DFT results

| Crystal | Symmetry | System | Functional | Remark | Result | measured |
|---|---|---|---|---|---|---|
| In2N3Zr5 | R-3m | - | r²SCAN | - | ρ_calc 7.39 g/cm3; E_compound − E_competing phases 15 meV per atom; crystal binding energy relative to isolated atoms 6.11 eV/atom; density of states at the Fermi energy 0.41 per eV per atom | - |
| Al5O12Sc3 | R-3 | - | HSE | - | theoretical E_g 6.37 eV | - |
| Ta2GaSb3 | P-4m2 | - | G0W0 from r2SCAN | - | hot-electron lifetime at 2 eV (G0W0) 10.0 fs; electron IMFP at 2 eV (G0W0) 3.04 nm; electron IMFP at 5 eV (G0W0) 0.9 nm; inelastic lifetime τ of 2 eV holes in the G0W0 approximation 10.7 fs; hole λ_inel (2 eV, G₀W₀) 4.0 nm | - |
| Na2O4SiZn | Pc | - | r2SCAN+rVV10 | - | G-modulus 33 GPa; modulus of elasticity 89 GPa | - |
| ordered BeGe0.5Si0.5As2 | I-4 | - | Boltzmann equation in r2SCAN | - | fraction of the phonon thermal conductivity carried by interband tunneling at room temperature (r2SCAN BTE) 0.08 %; lattice thermal conductivity anisotropy ratio κ_max/κ_min at room temperature (BTE, r2SCAN) 1.05; minimum over directions of the lattice thermal conductivity κ_l at room temperature from r2SCAN Boltzmann transport 56.18 W/mK; ⟨Γ/ω⟩ (phonon BTE, r2SCAN, 300 K) 0.27 %; directionally averaged lattice contribution to the thermal conductivity at room temperature (DFT, r2SCAN) 58.17 W/mK | - |
| Be2CuGaTe4 | I-4 | - | r2SCANh | - | net magnetic moment μ 0.00 Bohr magnetons per atom | - |
| GdAgBi2 | P4/nmm | - | Meep, on r2SCAN | - | ER of the wire-grid polarizer (WGP) at 193 nm 15.6 dB; pass-axis transmittance of the wire grid at 193 nm 28 % | - |
| Cu2GeSe4Sr | Ama2 | - | TASK | - | theoretical E_g^dir − E_g (TASK) 0.16 eV | - |
| NbO6Sr2Y | Fm-3m | - | r2SCAN+rVV10 | - | atomic volume 14.4 Å^3/atom | NbO6Sr2Y (P21/c): volume 14.05 Å³/atom (293 K, diffraction) |
| skutterudite Ir2Se3Sn3 | R-3 | - | r²SCAN | - | ρ_calc 8.85 g/cm3; E_compound − E_competing phases -71 meV per atom; crystal binding energy relative to isolated atoms 4.48 eV/atom | density 9.054 g/cm³ (rhombohedral, calculated from X-ray cell) |
| Sc4GeTe4 | C2/m | - | r2SCAN+D4 | - | G-modulus 36 GPa; modulus of elasticity 86 GPa | - |
| ScTa4C4 | I4/m | - | r2SCAN, intrinsic part, bands filled at 300 K | - | r²SCAN intrinsic SHC for a spin current polarized along its flow direction 302 ħ/e S/cm; spin Hall conductivity (r2SCAN) -540 ħ/e S/cm | - |
| ClCuH3N | I213 | (312)-oriented surface | r2SCAN+rVV10 | - | surface formation energy 0.23 J/m^2 | - |
| Hf5Sc | P-62m | (10-11)-oriented surface | r²SCAN | - | surface formation energy 2.13 J/m^2 | - |
| AlF4Tl | P4/mmm | (001)-oriented surface | r2SCAN+rVV10 | - | surface formation energy 0.33 J/m^2 | - |
| B2 ScZn | Pm-3m | - | r²SCAN | - | G-modulus 51 GPa; modulus of elasticity 127 GPa | - |
| La2NiO6Zr | P21/c | - | Boltzmann equation in r2SCAN+U | - | κ_C/(κ_P + κ_C) at room temperature (r2SCAN+U phonon BTE) 12.00 %; mode-averaged phonon linewidth normalized by frequency at room temperature in r2SCAN with a Hubbard U correction 2.9 % | - |
| Au2CaZn3 | P6/mmm | (10-11)-oriented surface | r²SCAN | - | work function 4.19 eV | - |
| Mg2S3Zn | Cc | temperature: 300, mass of: Zn, mass: 24.3 | Boltzmann equation in r2SCAN, with Zn's mass set to 24.3 | - | Γ_4ph/Γ_total of heat-carrying phonons at room temperature (r2SCAN, BTE, mass of one element changed) 12.3 %; mean free path above which phonons carry half of the heat at room temperature (Boltzmann transport equation, r²SCAN, altered mass for one element) 74.6 nm; r2SCAN phonon thermal conductivity in the a direction at room temperature from Boltzmann transport theory with one element's mass artificially altered 29.62 W/mK; b-axis lattice thermal conductivity at room temperature (BTE, r2SCAN) with the atomic mass of one element changed 26.94 W/mK; c-axis lattice thermal conductivity at room temperature from the Boltzmann transport equation in r2SCAN with the atomic mass of one element altered 29.00 W/mK | - |
| Al2MnNi | P4/mmm | - | r²SCAN | - | atomic volume 12.7 Å^3/atom | - |
| As2Pd4Sr | Cmmm | (130)-oriented surface | r²SCAN | - | surface formation energy 0.89 J/m^2 | - |
| KNaGeO3 | Pna21 | - | r²SCAN | - | K_0 50 GPa | - |
| Cu2LuO4 | I41/a | (211)-oriented surface | r²SCAN | may be polar | surface formation energy 1.40 J/m^2 | - |
| Sc3SiTe2 | C2/m | (131)-oriented surface | r2SCAN+rVV10 | - | surface formation energy 0.73 J/m^2 | - |